First-principles data

| formula | space group | system | theory | remark | result | experiment |
|---|---|---|---|---|---|---|
| orthorhombic B2NP | Pmn21 | +5.4% shear strain between [100] and [010] | DFT (LDA) | - | energy relative to the unstrained structure 16.43 meV per atom; shear stress 11.42 GPa | - |
| tetragonal Li3UO4 | I4/mmm | - | MACE-MPA-0 (machine-learned potential) | - | V/N 11 Å³ per atom | - |
| CoPdNi4 | P3m1 | +1.2% uniaxial strain along [11-20] | PBEsol+DMFT | - | highest long-lived on-site d-electron moment in the paramagnetic (PM) phase 1.292 μB; largest unscreened (instantaneous) d-shell local moment 1.787 μB; quasiparticle mass renormalisation 2.690 | - |
| CaPt3P | P4mm | - | PET-MAD-S 1.6 (machine-learned potential) | - | lowest optical-branch frequency at the BZ center (negative for an imaginary mode) 80.78 cm^-1 | - |
| tetragonal FePd2Cu | P4/mmm | +1.5% uniaxial strain along [001] | rev-vdW-DF2 | - | V/N 14 Å³ per atom | - |
| rhombohedral Y2Sc3In2N7 | R3m | -4.5% biaxial strain in the (0001) plane, other dimensions held | DFT (r2SCAN) | without LO-TO splitting | highest phonon wavenumber at q = 0 (without LO–TO splitting) 695 cm^-1 | - |
| t-HfO2 | - | +2.4% biaxial strain in the (100) plane | PET-MAD-S 1.6+D3(BJ) (machine-learned potential) | - | V/N 11 Å³ per atom | unstrained HfO2 (P21/c): volume = 11.53 Å³/atom (diffraction) |
| tetragonal CaSnAs2 | I-42d | - | vdW-DF-cx | doubtful: it relaxed to a cell whose proportions differ from the given one's by over 8% | V/N 28 Å³ per atom | - |
| KFe2IO6 | R3 | - | SevenNet-0 (machine-learned potential) | - | V/N 13 Å³ per atom | - |
| monoclinic Sn2TaNbO7 | Cm | - | DFT-PBEsol | - | V/N 14 Å³ per atom | - |
| CsRb3Ca4As2Sb2 | I4mm | - | DFT (r2SCAN) | - | ε_∞ (isotropic average) 5.392; polarization-averaged long-wavelength refractive index 2.322 | - |
| rhombohedral Ca4N2HBr | R-3m | - | DFT (r2SCAN) | - | m_e* 0.82 m_e | - |
| wurtzite MgTe | P63mc | - | B1WC | - | computed band gap 3.4 eV | band gap = 3.49 eV (β, wurtzite, direct) |
| trigonal Li3LuSc2Te6 | P-31m | - | DFT (LDA) | - | ΔH_mix relative to LiLuTe2 (P-3m1) and LiScTe2 (P-3m1) 2.648 meV per atom | - |
| tetragonal MgHg2WN4 | I-42m | - | DFT (r2SCAN) | - | computed band gap 0.4 eV | - |
| tetragonal TiPdPtAu | I-4m2 | - | SevenNet-0 (machine-learned potential) | - | E_f -0.7 eV per atom | - |
| cubic RhTi3 | Pm-3m | - | DFT (r2SCAN) | - | E_f -0.3 eV per atom | - |
| NaAgAu2Se2 | C2/m | - | DFT (r2SCAN) | - | average nearest-neighbor distance at the 18-coordinate Na site 3.892 angstrom | - |
| tetragonal NaGaSnO4 | I-4 | - | DFT-PBEsol | - | lowest optical-branch frequency at the BZ center (negative for an imaginary mode) 137.0 cm^-1; ε_∞ (isotropic average) 3.207; lattice thermal conductivity at 300 K, averaged over x, y and z 3.438 W m⁻¹ K⁻¹; phonon thermal conductivity perpendicular to the c-axis at 300 K 3.663 W m⁻¹ K⁻¹; c-axis κ_lat at 300 K 2.990 W m⁻¹ K⁻¹; average κ_L at 300 K (isotopically pure) 3.452 W m⁻¹ K⁻¹ | - |
| CdHg3STe3 | R3m | - | DFT (LDA) | - | C44 10.69 GPa; polycrystalline Poisson's ratio ν (Hill average) 0.377; longitudinal sound speed in the polycrystalline material 2.989 km/s; transverse acoustic velocity v_T in polycrystalline form 1.327 km/s; Debye temperature from elastic constants 141.4 K | - |
| cubic Sc3CPb | Pm-3m | - | PET-OMAD-S (machine-learned potential) | without LO-TO splitting | highest phonon wavenumber at q = 0 (without LO–TO splitting) 490 cm^-1 | - |
| ZrTi2S2Se4 | P3m1 | - | HSE06+D3(BJ) | - | V/N 21 Å³ per atom | - |
| hexagonal HfZnIn | P63/mmc | - | HISS | - | density of states N(E) averaged over approximately E_F ± 0.2 eV 0.235 states/eV per atom | - |
| tetragonal CsAgI2 | P4/nmm | - | DFT (r2SCAN) | - | V/N 43 Å³ per atom | - |